Within DFT (r2SCAN), Bi4HgO16W3 (space group Cc) is found to have a net spin moment of 0.0 μ_B/atom.
Within DFT (r2SCAN), a Na12Nb4O17(2 1 0) slab (space group P1) (remark: may be polar) is found to have a surface formation energy of 0.9 J m-2.
Bi2Cs2O12Ta2W (space group C2/m) was studied in r2SCAN+rVV10, where its calculated E_gap equals 3.4 eV.
F7GaPb (space group P21) was studied in r2SCAN+rVV10, where its K0 equals 68 GPa.
A neutral iron monovacancy (VFe) in ordered FeGe0.5Si0.5 (space group P4/mmm) was studied in DFT (r2SCAN), where its net magnetic moment of the vacancy supercell relative to the pristine supercell equals 0.02 μB.
FKOPb (space group F-43m) was studied in vdW-DF-cx, where its volume equals 19 Å³/atom.
As measured, N4Th3 (R-3m) has a band gap of 1.7 eV. Within hybrid DFT (HSE06), N4Th3 (space group R-3m) is found to have a calculated lowest direct bandgap of 2.86 eV and a calculated Eg^SOC of 2.25 eV.
Within r2SCAN+rVV10, Ba2Ga5Zn3 (space group P-4m2) is found to have a K0 of 55 GPa.
Hf6Li7MgN12Sc (space group C2) was studied in hybrid DFT (HSE06), where its calculated E_gap equals 2.2 eV.
Within DFT (r2SCAN), an Al8BaCsLaMg8N16Sr(2 1 0) slab (space group I-4) is found to have an ionisation energy of 2.8 eV.
Within DFT (r2SCAN), CoSiSr (space group P4/nmm) is found to have a net spin moment of 0.0 μ_B/atom.
Within DFT (r2SCAN), N36Ti35 (space group P3m1) is found to have a volume of 9 Å³/atom.